Computed values

WSSe (space group P-3m1), 2D sheet, 3 layers by LDA -> calculated minimum direct band gap 1.803 eV; vs lab value: WSSe (alloy, P63/mmc): optical gap 1.77 eV (1 layer, micro-photoluminescence peak)
NiZn, (110) film, about 12 Å thick, with Mn for the outermost Zn by LDA -> magnetic moment per atom 0.7 μB per atom
RuRhGa2 (space group Fm-3m), (110) slab, 10.6 Å film by WC -> average DOS within approximately ±0.2 eV of the Fermi level 0.482 states/eV per atom
Hf2ZrS4Te2, 2D sheet by GGA-PBE -> ionization potential 5.5 eV